{"compound": "AgGaS3Zn", "space_group": "Cm, monoclinic", "system": "-2% biaxial strain in the (001) plane", "method": "DFT (PBEsol)", "calculated min. direct gap [eV]": 0.824}
{"compound": "Br3Zn", "space_group": "C2, monoclinic", "system": "on the lattice of CdBr3", "method": "r2SCAN meta-GGA", "remark": "doubtful: it relaxed to a cell whose proportions differ from the given one's by over 8%", "calculated min. direct gap [eV]": 2.608}
{"compound": "ordered CaTe0.8Se0.2", "space_group": "C2/m, monoclinic", "method": "DFT (PBEsol)", "calculated min. direct gap [eV]": 1.928}
{"compound": "Zr2TiS4Se2", "space_group": "P3m1", "system": "+3% uniaxial strain along [11-20], other dimensions held", "method": "HSE06+D3", "calculated min. direct gap [eV]": 0.734, "energy difference ΔE with respect to the unstrained lattice [meV/atom]": 7.572, "axial stress under uniaxial loading (tensile positive) [GPa]": 3.570}
{"compound": "C8H18N2O4", "space_group": "C2/m, monoclinic", "method": "evGW0@r²SCAN", "calculated min. direct gap [eV]": 8.633}
{"compound": "Al3AsN2", "space_group": "R32, rhombohedral", "method": "HSE06 hybrid DFT", "calculated min. direct gap [eV]": 2.849}
{"compound": "LiLa2AuO2Te2", "space_group": "P-4m2", "method": "HSE06 hybrid DFT", "calculated min. direct gap [eV]": 2.204, "directionally averaged hole effective mass (harmonic mean) [m₀]": 0.416}
{"compound": "Ga3SSe2", "space_group": "P3m1, trigonal", "system": "+0.75% biaxial strain in the (0001) plane", "method": "DFT-LDA", "remark": "doubtful: the cell may not be fully relaxed", "calculated min. direct gap [eV]": 0.595}
{"compound": "δ-gallium selenide", "system": "+1.2% uniaxial strain along [1-100]", "experiment": "GaSe (P63mc): band gap 3.0 eV (film, 2 layers, 77 K, scanning tunnelling spectroscopy)", "method": "r²SCAN+D3(BJ)", "calculated min. direct gap [eV]": 1.318}
{"compound": "BaBi2HfO6", "space_group": "R3, rhombohedral", "system": "+0.75% shear strain between [0001] and [1-100]", "method": "r2SCAN meta-GGA", "calculated min. direct gap [eV]": 3.416}
{"compound": "BaClSe2Y", "space_group": "P4/mmm, tetragonal", "method": "HSE06 hybrid DFT", "calculated min. direct gap [eV]": 2.695, "Hill shear modulus [GPa]": 24.49, "isotropic Young's modulus in the Voigt–Reuss–Hill (VRH) scheme [GPa]": 62.83, "elastic stiffness constant C11 [GPa]": 104.4, "elastic stiffness constant C12 [GPa]": 26.00, "elastic stiffness constant C13 [GPa]": 14.23}
{"compound": "S2Sc2Te", "space_group": "Immm, orthorhombic", "system": "+1.5% biaxial strain in the (001) plane", "method": "HSE06 hybrid DFT", "calculated min. direct gap [eV]": 2.137, "directionally averaged hole effective mass (harmonic mean) [m₀]": 0.298, "energy difference ΔE with respect to the unstrained lattice [meV/atom]": 4.474, "half-trace of the in-plane stress tensor (compression negative) [GPa]": 1.945}
{"compound": "ordered GaSe0.5S0.5", "space_group": "Cm, monoclinic", "system": "-1% uniaxial strain along [100]", "method": "vdW-DF2", "calculated min. direct gap [eV]": 1.740}
{"compound": "TeO2F2", "space_group": "P4/mmm", "method": "PBEsol+D3(BJ)", "calculated min. direct gap [eV]": 1.540}
{"compound": "AsCl2H5", "space_group": "Imm2, orthorhombic", "method": "PBEsol+D3", "calculated min. direct gap [eV]": 5.739}
{"compound": "Ga2S3 (gallium(III) sulfide)", "space_group": "Cm, monoclinic", "system": "+0.8% uniaxial strain along [001]", "experiment": "unstrained Ga2S3 (Cc): band gap 2.8 eV", "method": "DFT-LDA", "calculated min. direct gap [eV]": 1.168}